Crystal & Symmetry & System & lab value & Theory & Remark & Result \\
\hline
GeSiO$_{4}$ & P2$_{1}$, No. 4 & - & - & PET-MAD-S 1.6 (machine-learned potential) & - & cell volume per atom 15.4 Å^3/atom \\
tetragonal rutile VO$_{2}$(001) surface & - & 4.2 Å slab & - & PBEsol & - & density of states N(E) averaged over approximately E$_{F}$ ± 0.2 eV 0.365 states/eV per atom; spin polarization around the Fermi energy 97.36 %; maximum site-projected spin moment 0.761 μ_B \\
tetragonal PbTiO$_{3}$ & - & neutral oxygen vacancy defect (Vac$_{O}$) (1-fold site), calculated in a cell of 30 atoms & - & PBE & - & calculated widest DOS gap near the Fermi level E$_{F}$ 1.364 eV; calculated ε(lowest unoccupied) − ε(highest occupied) 0.386 eV \\
rock-salt HfN & - & - & - & PBEsol & - & density of states N(E) averaged over approximately E$_{F}$ ± 0.2 eV 0.298 states/eV per atom; ⟨v$_{F}$⟩ 11.06 10⁵ m/s \\
MnPdGe(10$\bar{1}$0) surface & P$\bar{6}$2m, No. 189 & 10.2 Å slab & - & r2SCAN & - & density of states N(E) averaged over approximately E$_{F}$ ± 0.2 eV 0.346 states/eV per atom; spin polarization around the Fermi energy -5.98 %; maximum site-projected spin moment 3.955 μ_B \\
Ga$_{6}$TeSe$_{3}$S$_{2}$ & Cm, No. 8 & 2D sheet, thickness of 3 layers & - & PBE+D3(BJ) & - & cleavage energy 0.31 J/m² \\
BiSeI(010) surface & Pnma, No. 62 & 8.5 Å slab & - & PBEsol & - & surface energy γ 0.31 J/m² \\
GaAlN$_{2}$(11$\bar{2}$0) surface & R3m, No. 160 & 9.4 Å slab & - & PBE+D4 & - & E$_{vac}$ − E$_{CBM}$ 3.58 eV \\
HgZnSeTe & R3m & - & - & HSE06 & - & calculated E$_{gap}$ 0.64 eV \\
CaMn$_{2}$PAs(11$\bar{2}$0) surface & P3m1, No. 156 & 7.5 Å slab & - & LDA & - & electron work function 3.98 eV \\
chalcopyrite CuBS$_{2}$ & - & - & band gap 3.61 eV (powder, UV-Vis diffuse reflectance) & HSE06 & - & calculated min. direct gap 2.772 eV \\
Y$_{2}$ScInN$_{4}$(110) surface & P4mm, No. 99 & 9.5 Å slab & - & SCAN & - & calculated min. direct gap 1.376 eV \\
LiBeBO$_{3}$(010) surface & P$\bar{1}$, No. 2 & 4.0 Å slab & - & PBEsol & - & valence band maximum below the vacuum level 5.91 eV \\
CoSbS(001) surface & P2$_{1}$3, No. 198 & 5.8 Å slab & bulk CoSbS (pararammelsbergite type, Pbca): band gap 0.5 eV (thermal gap, from data above 600 K, resistivity vs temperature) & LDA & doubtful: the gap is so narrow that the bands may be crossed or inverted & calculated min. direct gap 0.126 eV \\
GaAl$_{4}$As$_{4}$P & I$\bar{4}$, No. 82 & - & - & PBE+D3(BJ) & doubtful: it includes the strain energy of another functional's geometry & formation enthalpy -0.44 eV/atom \\
CuAl$_{3}$(111) surface & Pm$\bar{3}$m, No. 221 & 6.8 Å slab & - & PBEsol & - & electron work function 4.19 eV \\